First-principles data

Q: What does GW (G0W0@r2SCAN) give for CaNa2S4Ti [No. 3] (start: r²SCAN)?
A: The calculated band-gap energy is 2.38 eV.

Q: What does r2SCAN+rVV10 give for Li2CaGeO4 [I-42m]?
A: The calculated band-gap energy is 5.07 eV.

Task: estimate the HSE06 result for SSeTh [No. 62].
Answer: calculated band-gap energy 1.16 eV

Q: What does HSE06 give for As3Cl2LiO4 [No. 1]?
A: The calculated band-gap energy is 3.79 eV.

Q: What does r2SCAN+rVV10 give for KLi12NaS7 [No. 174]?
A: The calculated band-gap energy is 4.32 eV.

Measurements on I2Ni (R-3m) find a band gap of 1.4 eV (300 K, photocurrent spectroscopy).
Q: What does HSE06 give for CdCl2-type I2Ni?
A: The calculated band-gap energy is 2.35 eV.

Task: estimate the HSE06 result for Se19Sn3W8 [No. 143].
Answer: calculated band-gap energy 1.71 eV

Q: What does r2SCAN+D4 give for tetragonal zircon BiO4V [No. 141]?
A: The calculated band-gap energy is 2.83 eV.